[PBEsol] hexagonal TaB2: cell volume per atom = 9.0 Å3/atom; vs measured: volume 8.90 Å³/atom (diffraction)
[r²SCAN] Sn5SSe3Te [I4mm], at 1.5 GPa: cell volume per atom = 27.3 Å3/atom
[PBEsol] BaVO3 [Pm-3m], +3% uniaxial strain along [111]: cell volume per atom = 12.1 Å3/atom
[HSE06+D3(BJ)] laitakarite (Bi4Se3), +1.2% uniaxial strain along [0001]: cell volume per atom = 28.9 Å3/atom; vs measured: unstrained Bi4Se3 (R-3m): volume 30.08 Å³/atom (diffraction)
[MACE-MPA-0 (machine-learned potential)] SrAg2GeS2Se2 [P1], -2% biaxial strain in the (010) plane: cell volume per atom = 24.2 Å3/atom
[BEEF-vdW] VRu4Ge3 [I4/mmm]: cell volume per atom = 13.9 Å3/atom
[r²SCAN] MgCdSe2 [P-4m2]: cell volume per atom = 27.5 Å3/atom
[LDA] YCuO3 [Pm-3m]: cell volume per atom = 10.1 Å3/atom